B2 PdAl (Pm-3m), (110) surface, 12.9 Å film by optB88-vdW → E_vac − EF 4.71 eV
Na4ZnCdS4 (I222) by PBEsol → me* 0.24 m_e
platinum diarsenide (11-20) (P-3m1), 3.6 Å thin film by PBE → ⟨dNN⟩ 2.467 Å, slab thickness between the outermost nuclei 1.865 Å, separation of the closest pair of atoms 2.467 Å
Y2Ni2BiSb (11-20) (R3m), 6.8 Å thin film by PBE → E_vac − EF 3.70 eV
ordered Cs0.5Na0.5F (11-20) (R-3m), 5.7 Å thin film by PBE → ionization potential (IP) 5.08 eV
Si2GeO6 (C2) by SevenNet-0+D3(BJ) (machine-learned potential) → energy relative to the composition-weighted average of SiO2 and GeO2 in their P3221 forms 12.87 meV/atom
NiAuSn2 (10-10) (P-3m1), 10.9 Å thin film by r2SCAN → E_vac − EF 4.48 eV
BiSbTe3 (R3m), neutral vacant Sb site, 35 atoms/cell by PBE+D3(BJ) → computed width of the largest electronic gap close to EF 0.358 eV, computed ε(lowest unoccupied) − ε(highest occupied) 0.000 eV
A15 Mo3Si (Pm-3n), As substituting for Si, 1 in 8 by PBEsol → mean density of states in a window of roughly ±0.4 eV centred on EF 0.493 states/eV per atom
CdCl2 (R-3m) by r2SCAN → computed band gap Eg 4.10 eV [experimental value: band gap = 6.4 eV (single crystal, near-normal-incidence reflectance)]
LaRu2Si2 (I4/mmm) by PBE → a-axis length 4.243 Å, c 9.998 Å [experimental value: a = 4.22, c = 9.951 Å (diffraction)]
zirconia (100) (P4_2/nmc), 9.0 Å thin film by LDA → electron affinity χ 2.47 eV [experimental value: ZrO2 (phase not stated): electron affinity = 2.5 eV]